Simulation summary

HSE predicts that YAlN2 [R-3m] has a calculated smallest valence-to-conduction band gap at the same k-point of 3.332 eV.

r²SCAN gives the (11-20) surface of CaCd2P2 [P-3m1] (6.4 Å film) a calculated smallest valence-to-conduction band gap at the same k-point of 0.787 eV. As measured, bulk CaCd2P2 (P-3m1) has a band gap of 1.58 eV (powder, photoluminescence).